Calculated properties

r2SCAN+rVV10 gives a (310)-oriented NaSn6Ge24MoTe32 surface (Cm, No. 8) a specific surface energy of 0.42 J/m2.
r2SCAN meta-GGA gives InAlF6 (Fm-3m) a density of 3.67 g/cm³, an energy above the convex hull of competing phases of 20 meV/atom and an E_coh of 4.73 eV per atom.
HSE06 hybrid DFT predicts that SrZnO2 (I-42d, No. 122) has a calculated bandgap energy of 3.59 eV. Experimentally, SrZnO2 (Pnma) has a band gap of 3.95 eV (nanostructure, optical absorption edge).
r2SCAN+U predicts that Ni6In2O9 (R-3, No. 148) has a site magnetic moment (max.) of 1.67 Bohr magnetons, a μ_0M_s of 0.00 T and a magnetic energy difference ΔE = E_other − EFM (lowest-energy other order) of -55 meV per magnetic atom.
HSE06 hybrid DFT predicts that In8Al8SbAs15 (P222_1, No. 17) has a calculated band gap including spin-orbit coupling of 1.19 eV.
HSE06, with the vacuum from r2SCAN predicts that a (001)-oriented Ba3SrCaO(O2)4 surface (P4/nmm, No. 129) has a HSE06 ionization potential of the most stable surface of 5.48 eV.
r2SCAN meta-GGA predicts that Ca2As2O7 (Pnma, No. 62) has an atomic volume of 14.3 Å^3/atom.
r2SCAN meta-GGA predicts that La4CuSb4 (P42/nmc) has an atomic volume of 31.8 Å^3/atom.
r2SCAN+rVV10 predicts that Al2GeS4 (P-3m1, No. 164) has a calculated bandgap energy of 1.54 eV.
r2SCAN+rVV10 predicts that Cu2ReCl6 (P21/c) has a shear modulus of 12 GPa and a modulus of elasticity of 30 GPa.
DD-r2SCANH with spin-orbit coupling gives Ta3Co3GaSiAs (C2221) a calculated bandgap energy of 1.31 eV.
r2SCAN+rVV10 gives KIr4Al3As (P4/nmm, No. 129) a bulk modulus B of 78 GPa.
r2SCAN meta-GGA gives the (10-1) surface of La5NSe4 (C2/m) a WF of 2.25 eV.
r2SCAN meta-GGA gives Ti5V4C6 (C2/m, No. 12) a density of 5.18 g/cm³, an energy above the convex hull of competing phases of 38 meV/atom, an E_coh of 6.63 eV per atom and an electronic density of states at the Fermi level N(EF) of 0.28 per eV per atom.
HSE06 hybrid DFT gives YHfTaO6 (Pna2_1, No. 33) a net magnetic moment μ of 0.00 μ_B/atom.
HSE06+D3 gives Cs2LiGaAs2 (Ibam) a net magnetic moment μ of 0.00 μ_B/atom.
r2SCAN meta-GGA predicts that Ca12Te4O25 (P1, No. 1) has a depth of the hole polaron level of 2.51 eV and a STH binding energy of 1.22 eV.
r2SCAN+U predicts that Gd7Cu16WO32 (C2, No. 5) has a bulk modulus B of 172 GPa.
r2SCAN+rVV10 predicts that a (11-20)-oriented Ga4GeSiTe4 surface (P3m1, No. 156) has a specific surface energy of 0.77 J/m2.
r2SCAN meta-GGA gives V3O7 (P4/nmm, No. 129) (remark: the magnetic order is undecided) a net magnetic moment μ of 0.00 μ_B/atom.
HSE06 hybrid DFT gives Bi2Mg6O9 (P-3, No. 147) a calculated lowest direct bandgap of 4.12 eV.
r2SCAN meta-GGA predicts that Ag11V12O36 (C2, No. 5) has a density of 4.60 g/cm³, an energy above the convex hull of competing phases of 16 meV/atom, an E_coh of 5.08 eV per atom and an electronic density of states at the Fermi level N(EF) of 0.21 per eV per atom.
r2SCAN+rVV10 predicts that a (100)-oriented RhGeTe surface (P2_1/c, No. 14) has a specific surface energy of 0.97 J/m2.
band alignment in G0W0 (on r2SCAN's bands) predicts that the (01-15) surface of Sr3Nb2O8 (R-3m) (remark: about 0.8 eV more on a face of like energy; the crystal distorts in a learned potential) has an ionisation energy of the most stable surface (G₀W₀) of 7.94 eV and a one-shot GW electron affinity at the most stable facet of 1.44 eV.